Formula & Space group & System & expt. & Theory & Remark & Result \\
\hline
triclinic tungsten oxytetrafluoride (WOF₄) & P1̄ & - & - & r²SCAN+D4 & - & unit-cell parameter a 5.001 Å; b-axis lattice constant 8.573 Å; unit-cell parameter c 8.596 Å; α 112.49 °; lattice parameter β 93.91 °; angle between the a and b axes 94.10 ° \\
orthorhombic chromium(III) oxychloride (CrOCl) & Pmmn & - & - & optB86b-vdW & in its own antiferromagnetic order & magnetization M 0.0 μ_B/atom \\
α-selenium dioxide & - & - & formation enthalpy = -225.4 kJ/mol (tetragonal, 298.15 K) & vdW-DF-cx & - & formation energy from the elements -0.7 eV per atom \\
cubic magnesium plumbide (Mg₂Pb) & Fm3̄m & - & shear modulus = 28.3 GPa, Young's modulus = 68.2 GPa, Poisson's ratio = 0.21, C11 = 71.7 GPa, C12 = 22.1 GPa & revTPSS & - & shear modulus of a randomly oriented polycrystal 24.7 GPa; isotropic modulus of elasticity E 61.3 GPa; effective isotropic Poisson ratio 0.242; single-crystal elastic constant C11 67.6 GPa; single-crystal elastic constant C12 25.6 GPa; single-crystal elastic constant C13 25.6 GPa \\
Ba3Zr2S7 & P42/mnm & - & a = 7.079, c = 25.437 Å (n=2 Ruddlesden-Popper, with octahedral rotation, single crystal, single-crystal X-ray diffraction) & r²SCAN+rVV10 & - & unit-cell parameter a 7.094 Å; unit-cell parameter c 25.373 Å \\
cubic gallium phosphide & - & - & volume = 20.24 Å³/atom (diffraction) & r2SCAN & - & volume per atom 20 Å^3/atom \\
beta-strontium cyanamide & R3̄m & - & SrCN2 (phase not stated): formation enthalpy = -72.5 kcal/mol (298 K) & OFR2 & - & formation energy from the elements -0.9 eV per atom \\
orthorhombic potassium metavanadate (KVO₃) & Pbcm & - & static permittivity = 9.5 (single crystal, along c) & r²SCAN0 & - & static dielectric constant κ 12 \\
hcp ruthenium & - & - & bulk modulus = 314 GPa (single crystal, 295 K) & rVV10 & - & K0 296 GPa \\
CdCl2-type nickel chloride & R3̄m & - & volume = 20.31 Å³/atom (diffraction) & PBE0 & - & volume per atom 23 Å^3/atom \\
orthorhombic strontium hydroxide (Sr(OH)₂) & Pnma & - & formation enthalpy = -959.4 kJ/mol, or -1.989 eV/atom (298 K) & rVV10 & - & formation energy from the elements -2.0 eV per atom \\
half-Heusler YNiSb & - & - & a = 6.312 Å (diffraction) & BEEF-vdW & - & unit-cell parameter a 6.395 Å \\
orthorhombic Ba₂YInTe₅ & Cmc2₁ & - & - & PBE0 & - & formation energy from the elements -1.6 eV per atom \\
hexagonal ZrIrSn & P6̄2c & - & ZrIrSn (P-62m): volume = 18.88 Å³/atom (diffraction) & BEEF-vdW & - & volume per atom 20 Å^3/atom \\
Heusler Ni₂NbAl & - & - & - & r²SCANh & - & volume per atom 13 Å^3/atom \\
orthorhombic Pb₂(VO)₃(SeO₃)₅ & Pnma & - & - & HSE06+D3 & - & spin magnetic moment μS on the vanadium atom 0.70 Bohr magnetons \\
HoPO4 & I41/amd & - & - & revPBE+D3 & - & highest zone-centre mode frequency (LO/TO splitting included) 1155 cm^-1 \\
hexagonal Yb₂Ni₁₂P₇ & P6̄ & - & a = 9.051, c = 3.658 Å (diffraction) & r²SCAN+rVV10 & - & unit-cell parameter a 8.960 Å; unit-cell parameter c 3.614 Å \\
geikielite (MgTiO3) & R-3 & - & - & HSE06 & - & highest zone-centre mode frequency (LO/TO splitting included) 830 cm^-1 \\
Bi4O3(BO3)2 & P21/c & - & - & HSE06 & of the electrons alone, at long wavelengths & refraction index 2.15; Δn 0.0458 \\
α-sodium tetraborate & - & - & formation enthalpy = -3284.9 kJ/mol (triclinic, 298 K) & vdW-DF-cx & - & formation energy from the elements -2.4 eV per atom \\
NaInO2 & R-3m & - & - & BEEF-vdW & - & formation energy from the elements -1.7 eV per atom \\
orthorhombic strontium thiogallate (SrGa₂S₄) & Fddd & at the r2SCAN geometry & - & LC-ωPBE & - & computed smallest direct band-gap energy Eg,dir 8.96 eV \\
Pr2Te4O11 & C2/c & - & - & LAK & - & unit-cell parameter a 12.913 Å; b-axis lattice constant 5.331 Å; unit-cell parameter c 16.632 Å; lattice parameter β 105.40 ° \\
hexagonal lanthanum oxide & P3̄m1 & - & bulk modulus = 113 GPa (powder, high-pressure equation of state) & rVV10 & - & K0 116 GPa \\
rock-salt TiN & Fm-3m & - & a = 4.235 Å (diffraction) & optB88-vdW & - & unit-cell parameter a 4.243 Å \\
monoclinic Cs₂ZnGe₃S₈ & P2₁/c & geometry optimized at the r²SCAN+rVV10 level & - & B3LYP & it relaxed far from the starting structure & computed smallest direct band-gap energy Eg,dir 3.58 eV \\
niobium tin carbide MAX phase & P6₃/mmc & - & Young's modulus = 216 GPa & BLYP & - & shear modulus of a randomly oriented polycrystal 64.8 GPa; isotropic modulus of elasticity E 168 GPa; effective isotropic Poisson ratio 0.295; single-crystal elastic constant C11 209 GPa; single-crystal elastic constant C12 80.0 GPa; single-crystal elastic constant C13 110 GPa \\
orthorhombic K₄Nb₂S₁₁ & Pca2₁ & geometry optimized at the r²SCAN+rVV10 level & - & CAM-B3LYP & - & computed Eg 5.1 eV \\
cubic copper nitride & - & - & - & PBE0 & - & highest zone-centre mode frequency (LO/TO splitting included) 677 cm^-1; νLO(Γ) 677 cm^-1 \\
wurtzite zinc oxide & - & - & highest zone-centre phonon = 551.7 cm⁻¹ (single crystal, 10 K, inelastic neutron scattering) & revPBE & without LO-TO splitting & highest phonon wavenumber at q = 0 (without LO–TO splitting) 496 cm^-1 \\
Be3Al2Si6O18 & P6/mcc & - & a = 9.206, c = 9.205 Å (beryl, X-ray diffraction) & r²SCAN+D4 & - & unit-cell parameter a 9.202 Å; unit-cell parameter c 9.197 Å \\